Calculations on zinc metastannate [R32, #155] with MACE-MPA-0 (machine-learned potential) yield a VRH shear modulus G of 49.81 GPa, a modulus of elasticity (Hill average) of 135.2 GPa, a C11 of 246.6 GPa, a C12 of 141.7 GPa, a C13 of 101.1 GPa and a C33 of 238.2 GPa.
Calculations on ordered Ge₂.₅Si₀.₅N₄ [F-43m, #216] (+3% uniaxial strain along [111]) with HSE06@PBE yield a calculated lowest direct bandgap of 2.965 eV.
Calculations on wurtzite aluminum arsenide [P6₃mc, #186] with PW91 yield a volume per atom of 23.5 Å³ per atom. Measurements on AlAs (F-43m) find a volume of 22.67 Å³/atom (diffraction).
Calculations on Ga₄Al₂P₅Sb [Cm, #8] (+1.6% biaxial strain in the (010) plane, other dimensions held) with vdW-DF-C09 yield a harmonic mean of the directional hole effective masses of 0.190 m₀.
With DFT-r2SCAN, we obtain for Sn₅C₃ [P-43m, #215] a volume per atom of 20.3 Å³ per atom.
With RPBE, we obtain for Pb2SSe [R-3m] a wavenumber of the lowest-lying optical phonon at the Brillouin zone centre (negative if imaginary) of 40.79 cm^-1.
Calculations on Hf3NbN4 [Pm-3m] with DFT-PBE yield a polycrystalline Poisson's ratio ν (Hill average) of 0.272, a polycrystalline longitudinal elastic wave velocity vl of 6.212 km/s, a transverse sound velocity vt of the polycrystalline aggregate of 3.478 km/s and a Debye temperature from elastic wave velocities of 511.5 K.
Calculations on Hf₃GeO₈ [Cmmm, #65] with DFT-PBEsol (remark: doubtful) yield a CBM effective mass of 0.74 m₀.
With DFT-PBEsol, we obtain for TaGe [F-43m] a volume per atom of 24.3 Å³ per atom.
With rev-vdW-DF2, we obtain for PbSb₂Te₄ [R-3m, #166] (+3% biaxial strain in the (0001) plane) (remark: doubtful: the gap is so narrow that the bands may be crossed or inverted) a calculated Eg of 0.08 eV.
Calculations on B2NAs [P-4m2] (-1.5% uniaxial strain along [001], other dimensions held) with rVV10 (remark: doubtful: so small a gap may close between the k-points) yield a calculated Eg of 0.08 eV.
Calculations on ordered W₀.₅Mo₀.₅S₂ [Pm, #6] with PBE+D3(BJ) yield a wavenumber of the lowest-lying optical phonon at the Brillouin zone centre (negative if imaginary) of 148.8 cm^-1, an average ε∞ of 12.39 and a static refractive index n(0) averaged over directions of 3.521.
With PET-MAD-S 1.6+D3(BJ) (machine-learned potential), we obtain for ordered W₀.₂₅Mo₀.₇₅S₂ [Pmm2, #25] an incompressibility of 63 GPa.
Calculations on Ge₂SbGaTe₅ [P3m1, #156] with DFT-PBEsol (remark: doubtful: it includes the strain energy of another functional's geometry) yield a formation energy of -0.12 eV atom⁻¹.
Calculations on ordered Cd₀.₅Zn₀.₅Te [P3m1, #156] (at 1.5 GPa) with revPBE+U yield a volume per atom of 32.3 Å³ per atom.
Calculations on TaSTe [P-6m2, #187] with optB86b-vdW yield a density of states within about 0.2 eV of the Fermi energy of 1.163 states/eV per atom.